Calculated properties

Bi₂S₂Se in R3̄m
functional: r2SCAN+rVV10
lattice thermal conductivity along a at 300 K by the Boltzmann equation in r2SCAN: 3.11 W/(m K)
lattice thermal conductivity along b at 300 K by the Boltzmann equation in r2SCAN: 3.11 W/(m K)
lattice thermal conductivity along c at 300 K by the Boltzmann equation in r2SCAN: 0.92 W/(m K)
free path beyond which half of the heat is carried at 300 K by the Boltzmann equation in r2SCAN: 31.1 nm
mean lattice thermal conductivity with one isotope of each element at 300 K by the Boltzmann equation in r2SCAN: 2.39 W/(m K)
share of the heat-carrying phonons' scattering that is by four-phonon collisions at 300 K by the Boltzmann equation in r2SCAN: 8.6 %
experiment: Bi2S2Se (Pnma): thermal conductivity = 0.87 W/(m K) (polycrystal, 99% dense, 295 K, less the electrons' part, laser flash)

MgO₅Sn₂ in Cmcm
functional: DFT (r2SCAN)
lattice thermal conductivity along a at 300 K by the Boltzmann equation in r2SCAN: 11.59 W/(m K)
lattice thermal conductivity along b at 300 K by the Boltzmann equation in r2SCAN: 10.00 W/(m K)
lattice thermal conductivity along c at 300 K by the Boltzmann equation in r2SCAN: 11.86 W/(m K)
free path beyond which half of the heat is carried at 300 K by the Boltzmann equation in r2SCAN: 97.6 nm
mean lattice thermal conductivity with one isotope of each element at 300 K by the Boltzmann equation in r2SCAN: 11.27 W/(m K)
share of the heat-carrying phonons' scattering that is by four-phonon collisions at 300 K by the Boltzmann equation in r2SCAN: 9.3 %

marcasite-type RuTe₂
functional: DFT (r2SCAN)
lattice thermal conductivity along a at 300 K by the Boltzmann equation in r2SCAN: 22.47 W/(m K)
lattice thermal conductivity along b at 300 K by the Boltzmann equation in r2SCAN: 21.18 W/(m K)
lattice thermal conductivity along c at 300 K by the Boltzmann equation in r2SCAN: 26.34 W/(m K)
free path beyond which half of the heat is carried at 300 K by the Boltzmann equation in r2SCAN: 72.4 nm
mean lattice thermal conductivity with one isotope of each element at 300 K by the Boltzmann equation in r2SCAN: 26.82 W/(m K)
share of the heat-carrying phonons' scattering that is by four-phonon collisions at 300 K by the Boltzmann equation in r2SCAN: 4.2 %

AgInTe₃Zn in Cm
functional: r2SCAN+rVV10
lattice thermal conductivity along a at 300 K by the Boltzmann equation in r2SCAN: 2.29 W/(m K)
lattice thermal conductivity along b at 300 K by the Boltzmann equation in r2SCAN: 2.70 W/(m K)
lattice thermal conductivity along c at 300 K by the Boltzmann equation in r2SCAN: 2.16 W/(m K)
free path beyond which half of the heat is carried at 300 K by the Boltzmann equation in r2SCAN: 73.4 nm
mean lattice thermal conductivity with one isotope of each element at 300 K by the Boltzmann equation in r2SCAN: 2.42 W/(m K)
share of the heat-carrying phonons' scattering that is by four-phonon collisions at 300 K by the Boltzmann equation in r2SCAN: 28.8 %